Simulation summary

According to PET-MAD-S 1.6+D3(BJ) (machine-learned potential), tin hafnium oxide (SnHfO$_4$) in P$\bar{4}$2$_1$m has a mean atomic volume of 12.2 Å³/atom.

According to PET-OMAD-S (machine-learned potential), calcium lead selenide (CaPbSe$_2$) in P4/mmm has a mean atomic volume of 27.1 Å³/atom.

At the PBE level, zirconium cobalt boride (ZrCo$_3$B$_4$) in P6$_3$/m shows a mean atomic volume of 9.2 Å³/atom.

At the PBE level, intermetallic Tb$_3$MnBi$_5$ in P6$_3$/mcm shows a mean atomic volume of 27.9 Å³/atom.

According to PBE, B6As in R-3m has a mean atomic volume of 9.3 Å³/atom.

According to MACE-MPA-0 (machine-learned potential), aluminum nitride (AlN) (-1% biaxial strain in the (0001) plane) has a mean atomic volume of 10.5 Å³/atom. In experiments on unstrained AlN (P63mc), the volume is 10.43 Å³/atom (diffraction).

At the PBE level, Ti8BiO7 in Cmmm (+2.4% biaxial strain in the (001) plane) shows a mean atomic volume of 13.0 Å³/atom.

According to PBE, cubic ScF$_3$ has a mean atomic volume of 16.9 Å³/atom. Experimentally, it has a volume of 16.15 Å³/atom (300 K, diffraction).

According to rSCAN, ordered Ga$_{0.5}$Al$_{0.5}$P in P$\bar{4}$m2 (+0.75% uniaxial strain along [100]) has a mean atomic volume of 20.4 Å³/atom.

At the PET-OMat-S (machine-learned potential) level, intermetallic Ag$_3$CuIn$_8$ in C222 (remark: doubtful: it relaxed to a cell whose proportions differ from the given one's by over 8%) shows a mean atomic volume of 22.6 Å³/atom.

According to MACE-MPA-0 (machine-learned potential), intermetallic Ti$_2$CuAl in Cmmm (at 4 GPa) has a mean atomic volume of 14.8 Å³/atom.

According to PBE, Pd4GeSi3 in Pm (+1% uniaxial strain along [100]) has a mean atomic volume of 15.5 Å³/atom.

At the MACE-MPA-0 (machine-learned potential) level, cubic KTaO$_3$ (+0.8% biaxial strain in the (001) plane) shows a mean atomic volume of 13.3 Å³/atom. In experiments on unstrained KTaO3 (Pm-3m), the volume is 12.69 Å³/atom (298 K, diffraction).

According to PBEsol, TiGeSi$_2$O$_8$ in Imm2 has a mean atomic volume of 8.8 Å³/atom.

At the PBE level, SbInS$_2$Te in Imm2 shows a mean atomic volume of 34.5 Å³/atom.

At the LDA level, Cd$_3$MnAs$_2$I$_2$ in P3m1 (spins ferromagnetic) shows a mean atomic volume of 30.2 Å³/atom.

According to MACE-MPA-0+D3(BJ) (machine-learned potential), LaAlO3 in Cmcm has a mean atomic volume of 14.8 Å³/atom. Experiment gives LaAlO3 (Pm-3m) a volume of 11.11 Å³/atom (diffraction).

At the r2SCAN level, TaVP2 in C2 (+1% biaxial strain in the (001) plane) shows a mean atomic volume of 14.8 Å³/atom.

At the PBEsol level, NbZr$_2$CGe$_2$ in I$\bar{4}$m2 shows a mean atomic volume of 21.9 Å³/atom.

At the SevenNet-l3i5+D3(BJ) (machine-learned potential) level, NaMgBO3 in C2/c shows a mean atomic volume of 9.9 Å³/atom. Experiment gives NaMgBO3 (C2/c) a volume of 10.02 Å³/atom (295 K, diffraction).

According to r2SCAN, Mg2PtPd in Fm-3m (+0.5% uniaxial strain along [111]) has a mean atomic volume of 15.6 Å³/atom.

According to PBEsol, CdSnO3 in C2/m (+1.6% biaxial strain in the (100) plane) has a mean atomic volume of 14.0 Å³/atom.

At the PET-MAD-S 1.6+D3(BJ) (machine-learned potential) level, scandium gallium aluminum phosphide (ScGa$_3$Al$_2$P$_6$) in P3m1 shows a mean atomic volume of 21.0 Å³/atom.

At the RPBE level, Mg$_3$B$_5$C in Amm2 shows a mean atomic volume of 9.5 Å³/atom.